{"formula": "Ga3AlN2P2", "sg": "P3m1, No. 156", "xc": "PET-OMat-S (machine-learned potential)", "ΔE_f [eV/atom]": -0.3}
{"formula": "Al3P2As", "sg": "P3m1, No. 156", "xc": "LDA (VWN)", "calculated E_gap [eV]": 1.4}
{"formula": "CSi3", "sg": "R3m, No. 160", "xc": "DFT-PBE", "electronic density of states near the Fermi level (within about 0.2 eV) [states/eV per atom]": 0.177, "average Fermi velocity [10⁵ m/s]": 6.564}
{"formula": "titanium dioxide", "sg": "Fd-3m, No. 227", "case": "-2.4% biaxial strain parallel to (001)", "xc": "LAK", "calculated lowest direct band-gap energy E_dir [eV]": 3.793, "lab value": "unstrained TiO2 (anatase, I41/amd): smallest direct gap = 3.5 eV"}
{"formula": "In3GaP4", "sg": "R3m", "xc": "DFT-PBEsol", "remark": "without LO-TO splitting", "highest Γ-point phonon frequency [cm-1]": 357}
{"formula": "Cs3CoBr5", "sg": "I4/mcm, No. 140", "case": "+1% biaxial strain parallel to (001)", "xc": "DFT (LDA)", "mean atomic volume [Å³/atom]": 35, "lab value": "unstrained Cs3CoBr5 (I4/mcm): volume = 37.39 Å³/atom (diffraction)"}
{"formula": "HfZrN", "sg": "Cmmm", "case": "+2% uniaxial strain along [010], other dimensions held", "xc": "DFT-PBEsol", "frequency of the lowest Γ-point optical mode (negative values denote imaginary frequencies) [cm-1]": 25.00}
{"formula": "ordered Mg0.6Cd0.4O", "sg": "Immm, No. 71", "case": "+2% biaxial strain parallel to (001)", "xc": "DFT-PBE", "direction-averaged hole mass m_h (harmonic mean) [mₑ]": 1.657}
{"formula": "diiron silicide", "sg": "P6_3/mmc, No. 194", "xc": "DFT (LDA)", "net spin moment [μB per atom]": 1.1}
{"formula": "Rb2AuCuO2", "sg": "C2/m", "xc": "SevenNet-0 (machine-learned potential)", "remark": "without LO-TO splitting", "highest Γ-point phonon frequency [cm-1]": 589}
{"formula": "Pb3Ti2SnO9", "sg": "P4mm", "xc": "DFT-PBEsol", "direction-averaged hole mass m_h (harmonic mean) [mₑ]": 0.575}
{"formula": "antiperovskite Ca3PbO", "sg": "Pm-3m, No. 221", "xc": "vdW-DF-cx", "ΔE_f [eV/atom]": -1.8}